Computed values

Crystal; Symmetry; Case; experiment; Method; Remark; Result
NaLiS; F-43m; -; -; mBEEF; -; CBM effective mass 0.39 m₀
CdHg4SSeTe3; Cm; -; -; r2SCAN meta-GGA; -; mean atomic volume 32.0 Å^3/atom
Sn3MgSSe3; R3m; -; -; PET-OMat-S (machine-learned potential); -; "G_Hill 18.19 GPa; VRH Young's modulus 46.66 GPa; elastic tensor component C11 62.30 GPa; elastic tensor component C12 27.77 GPa; elastic tensor component C13 24.29 GPa; elastic tensor component C33 47.87 GPa"
RbLi2VO4; I-42m; -; -; PET-MAD-S 1.6 (machine-learned potential); -; compression modulus 55 GPa
Sc2HfAlN; P4/mmm; -; -; r2SCAN meta-GGA; -; ΔE_f -1.10 eV/atom
MgPbGeO4; Pmc21; -; -; r2SCAN meta-GGA; without LO-TO splitting; top zone-centre optical mode 547 cm^-1
PtIrCu2; Fm-3m; -; -; DFT (PBEsol); -; "density of states within about 0.2 eV of the Fermi energy 1.691 states/eV per atom; mean Fermi velocity ⟨v_F⟩ 2.443 10⁵ m/s; elastic tensor component C11 247.2 GPa; elastic tensor component C12 247.9 GPa; elastic tensor component C44 127.4 GPa"
LuScSe2O6F2; Pm; -; -; SevenNet-l3i5 (machine-learned potential); -; ΔE_f -2.37 eV/atom
CsRbHgO2; I4mm; -; -; DFT (PBEsol); -; ΔE_f -1.09 eV/atom
ZrNi6Si4; P-6m2; -; -; r2SCAN meta-GGA; without LO-TO splitting; top zone-centre optical mode 428 cm^-1
SnSi2Ge3; P3m1; -0.5% biaxial strain in the (0001) plane; -; HSE06 hybrid DFT; doubtful; theoretical smallest direct gap 0.332 eV
W2Cr3Mo; Amm2; -; -; PET-OMat-S (machine-learned potential); -; compression modulus 249 GPa
ordered In0.25Ga0.75N; P-4m2; +0.75% uniaxial strain along [100]; In0.25Ga0.75N (alloy, wurtzite, P63mc): band gap 2.71 eV (film, spectroscopic ellipsometry); vdW-DF-C09; -; theoretical smallest direct gap 0.868 eV
TiAuZn; P63/mmc; -; -; DFT (PBEsol); -; θ_D from the mean sound velocity 279.6 K
AgZrRuRh; F-43m; -; -; rSCAN; -; ΔE_f -0.18 eV/atom
SnSi2CGe2; P3m1; -; -; DFT (PBEsol); doubtful: it relaxed to a cell whose proportions differ from the given one's by over 8%; mean atomic volume 19.4 Å^3/atom
La2AsTe; R-3m; +1% biaxial strain in the (11-20) plane, other dimensions held; -; DFT-LDA; -; wavenumber of the lowest-lying optical phonon at the Brillouin zone centre (negative if imaginary) 99.33 cm^-1
NbPdPt; I4mm; -; -; r²SCAN+rVV10; -; mean atomic volume 15.9 Å^3/atom
NaCuC2; P4/mmm; +1% uniaxial strain along [100], other dimensions held; -; rev-vdW-DF2; -; "E_strain 0.137 meV/atom; uniaxial stress (tension positive) 0.427 GPa"
ordered GeAs0.25P0.75; I4mm; at 6 GPa; -; DFT (PBEsol); -; wavenumber of the lowest-lying optical phonon at the Brillouin zone centre (negative if imaginary) 71.90 cm^-1
GeHfO3; P21/m; -; -; r2SCAN meta-GGA; doubtful; hole effective mass (harmonic mean over directions) 1.549 m₀
Be2Cd2HgS5; R3m; -; -; DFT (PBEsol); -; theoretical smallest direct gap 0.703 eV
AgAl; P4/mmm; -; -; MS0; -; "density of states within about 0.2 eV of the Fermi energy 0.371 states/eV per atom; mean Fermi velocity ⟨v_F⟩ 9.564 10⁵ m/s"
In3Al2P2Sb3; R3m; -1.5% biaxial strain in the (0001) plane; -; r2SCAN meta-GGA; -; "E_strain 5.059 meV/atom; direction-averaged in-plane stress σ_ip (positive for tension) -1.907 GPa"